| Compound | Space group | System | Theory | Remark | Result | experimental value |
|---|---|---|---|---|---|---|
| HfZrSi₂ | Pmn2₁ | - | PET-OMAD-S (machine-learned potential) | - | compression modulus 140 GPa | - |
| (100) In₂SeS surface | Pmn2₁ | 6.1 Å film | PET-OMat-S (machine-learned potential) | - | E_surf 0.5 J/m^2 | - |
| (001) BaSeS₃ surface | P2₁/m | 20.4 Å film | PBE+D3(BJ) | doubtful: it includes the strain energy of another functional's geometry | E_surf 0.4 J/m^2 | - |
| (100) GaAl₄P₅ surface | Imm2 | 5.8 Å film | HSE06@PBE | - | electron affinity 5.0 eV | - |
| RbBSe₃ | P2₁/c | - | PET-OMat-S (machine-learned potential) | - | V/N 29 Å^3/atom | volume 26.77 Å³/atom (diffraction) |
| (001) AgAs₂ surface | Pnnm | 4.5 Å film | PBEsol | doubtful: it includes the strain energy of another functional's geometry | E_surf 0.8 J/m^2 | - |
| (100) polar orthorhombic ZrO₂ surface | - | 8.0 Å film | HSE06@PBE | - | electron affinity 2.7 eV | ZrO2 (phase not stated): electron affinity 2.5 eV |
| GeSb₂Se₂Te₂ | - | Bi on the Te site (BiTe) (site 1 of 2) in a sheet, 1 in 8 | rVV10 | - | substitutional energy 0.7 eV | - |
| CoNiSi₂ | - | (010) surface slab, about 12 Å thick (on the ordered crystal's own axes) | PBE | - | mean density of states in a window of roughly ±0.2 eV centred on EF 0.500 states/eV per atom | - |
| AsSbSe2Te | R3m | sheet, 3 layers | PBE+D3(BJ) | - | cleavage energy 0.5 J/m^2 | - |
| MgS | P63mc | neutral Mg vacancy (site 3 of 4), 64-atom cell, S-rich | PBE | doubtful: it includes the strain energy of another functional's geometry | E_f 2.9 eV | - |
| PtNiGe2 | Pmc21 | - | LDA | - | calculated band gap 0.0 eV | - |
| In₂Al₅AsSbP₅ | Cm | - | PBEsol | - | mass density 3.667 g cm⁻³; ⟨dNN⟩ 2.415 Å; unit-cell parameter a 17.53 Å; lattice parameter b 4.036 Å; lattice parameter c 9.888 Å; β angle of the conventional unit cell 112.0 degrees | - |
| SnGeS4 | P2/m | sheet, 2 layers | PBE0@PBE | - | electron affinity 5.1 eV | - |
| W₂TaMo | Ama2 | - | PBE | - | mean density of states in a window of roughly ±0.4 eV centred on EF 0.701 states/eV per atom | - |
| MgZn₃S₂Se₂ | P3m1 | neutral native Se interstitial (Seᵢ), 32-atom cell | HSE06@PBE | - | calculated widest DOS gap near the Fermi level EF 2.414 eV; calculated energy of the lowest unoccupied state relative to the highest occupied state 2.414 eV | - |
| (110) zinc-blende CdTe surface | - | 11.5 Å film | PBEsol | - | E_surf 0.3 J/m^2 | - |
| BiSbSeTe₂ | C2/m | freestanding sheet, 3 layers | PBE+D3(BJ) | - | cleavage energy 0.4 J/m^2 | - |
| Pt2Al3 | P-3m1 | (10-10) surface, 10.9 Å film | PBEsol | - | WF 4.7 eV | - |
| InGaAlP₃ | Cm | neutral missing Ga atom (VGa), 36-atom cell | PBE0 | - | calculated widest DOS gap near the Fermi level EF 1.449 eV; calculated energy of the lowest unoccupied state relative to the highest occupied state 1.317 eV; maximum local spin moment 0.274 μ_B | - |
| (11-20) GeSiCSn surface | R3m | 7.5 Å film | PBEsol | - | E_vac − E_VBM 4.5 eV | - |
| NbSe₂ | - | P on the Se site (PSe) in a sheet, under +0.5% of biaxial strain in its plane, 4.17% P | PBEsol | - | mean density of states in a window of roughly ±0.4 eV centred on EF 0.584 states/eV per atom | - |
| D023 ZrAl3 | I4/mmm | (100) surface, 4.0 Å film | r²SCAN | - | E_surf 1.8 J/m^2 | - |
| (100) Pb₅Se₃Te₂ surface | C2/m | 19.1 Å film | vdW-DF | doubtful: it includes the strain energy of another functional's geometry | E_surf 0.4 J/m^2 | - |
| AlTaO4 | Pbcn | neutral O vacancy (next to 2 Al and 1 Ta), 48-atom cell | PBE | - | calculated widest DOS gap near the Fermi level EF 2.315 eV; calculated energy of the lowest unoccupied state relative to the highest occupied state 0.894 eV | - |
| (110) CdHgTe₂ surface | Pmc2₁ | 11.9 Å film | PBEsol | - | electron affinity 4.3 eV | - |
| TiS₂ | - | Sb on the Ti site (SbTi) in a sheet, 1 in 12 | LDA | - | unit-cell parameter a 3.357 Å; thickness d from the bottommost to the topmost atom 2.854 Å; ⟨d⟩ from the doped site to its 6 NNs 2.517 Å; change in the in-plane area per atom 2.539 % | - |
| YCu | Pm-3m | - | PW91 | - | calculated band gap 0.0 eV | band gap 0 eV (B2 (CsCl type), a metal, no gap) |
| Sb₂Se₂Te | R-3m | freestanding sheet, 2 layers | PBE+D3(BJ) | - | electron affinity 4.6 eV | - |
| Ga₃Al₂InN₃P₃ | P31m | neutral missing N atom (VN), 36-atom cell | PBE | - | average outward displacement of the defect's nearest neighbors 0.013 Å; displacement d_max of the most displaced host atom 0.555 Å | - |
| MgSbSe3 | R-3 | sheet, 3 layers | r²SCAN+D4 | - | electron affinity 4.8 eV | - |
| (001) AuCuSn₂ surface | Pnnm | 6.5 Å film | PBE | - | mean density of states in a window of roughly ±0.2 eV centred on EF 0.709 states/eV per atom | - |